First-principles data

Task: estimate the DFT (PBEsol) result for BaPbSn₂O₆ (space group P4/mmm) (-1.6% uniaxial deformation along [110]).
Answer: calculated smallest valence-to-conduction band gap at the same k-point 1.844 eV

Task: estimate the HSE06@PBE result for Ga3AlN4 (space group Cm) (-3% biaxial strain in the (010) plane).
Answer: calculated smallest valence-to-conduction band gap at the same k-point 3.718 eV
In the lab, Ga3AlN4 (alloy, P63mc) shows a band gap of 3.95 eV (film, 106 nm, 300 K, spectroscopic ellipsometry).

Q: What does HSE06@PBE give for YInGa₂Al₂P₆ (space group Cm) ((010) plane strained biaxially by -0.8%)?
A: The calculated smallest valence-to-conduction band gap at the same k-point is 2.027 eV.

Task: estimate the HSE06@PBE result for HfZrSn₂S₈ (space group P3m1) ((0001) plane strained biaxially by -0.8%).
Answer: calculated smallest valence-to-conduction band gap at the same k-point 2.515 eV

Q: What does DFT (PBEsol) give for Sc2GaAlO6 (space group R3)?
A: The calculated smallest valence-to-conduction band gap at the same k-point is 4.383 eV.

Q: What does DFT (PBEsol) give for RuAsS (space group P2₁/c) (lattice parameters set to FeAsS values)?
A: The calculated smallest valence-to-conduction band gap at the same k-point is 1.469 eV.

Task: estimate the HSE06@PBE result for ZnN₂H₄Se (space group P2₁).
Answer: calculated smallest valence-to-conduction band gap at the same k-point 3.623 eV

Q: What does DFT (PBE) give for In₃P₂As (space group Cc)?
A: The calculated smallest valence-to-conduction band gap at the same k-point is 0.307 eV.

Q: What does HSE06@PBE give for NaCO2 (space group P21/c) (+1% uniaxial strain along [010])?
A: The calculated smallest valence-to-conduction band gap at the same k-point is 5.201 eV.

Q: What does GW (G₀W₀@PBE) give for InGa₂BN₄ (space group Pm)?
A: The calculated smallest valence-to-conduction band gap at the same k-point is 2.214 eV.

Q: What does HSEsol give for O3-NaCoO2 (space group R-3m)?
A: The calculated smallest valence-to-conduction band gap at the same k-point is 4.272 eV.

Task: estimate the DFT-LDA result for MgGeTe3 (space group Pm) (-2.4% biaxial strain in the (001) plane) (remark: doubtful: the gap is so narrow that the bands may be crossed or inverted).
Answer: calculated smallest valence-to-conduction band gap at the same k-point 0.142 eV

Q: What does rSCAN give for Mg₂Pd₃O₈ (space group P6₃mc) (lattice parameters set to Mg₂Ni₃O₈ values)?
A: The calculated smallest valence-to-conduction band gap at the same k-point is 1.198 eV.

Q: What does DFT (PBEsol) give for ZnCdTe₂ (space group P4̄m2) (lattice parameters set to ZnHgTe₂ values)?
A: The calculated smallest valence-to-conduction band gap at the same k-point is 0.832 eV.

Task: estimate the PBE+D3 result for InGa₂P₃ (space group I4̄m2) ((110) plane strained biaxially by +2.25%).
Answer: calculated smallest valence-to-conduction band gap at the same k-point 1.102 eV

Task: estimate the HSE06@PBE result for InGaP2 (space group P3m1) (+4.5% shear strain between [11-20] and [1-100]).
Answer: calculated smallest valence-to-conduction band gap at the same k-point 1.240 eV
In experiments on unstrained Ga0.5In0.5P (alloy, F-43m), the band gap is 1.9 eV (298 K, direct, disordered, lattice-matched to GaAs, spectroscopic ellipsometry).